Computed values

α-quartz GeO$_2$ / rigid-ion Morse (force field) / average volume per atom 16.6 Å^3/atom; vs experimental value: volume = 13.54 Å³/atom (298 K, diffraction)
Sc2MgZnAl2O8 (Imm2) / LDA / average volume per atom 10.4 Å^3/atom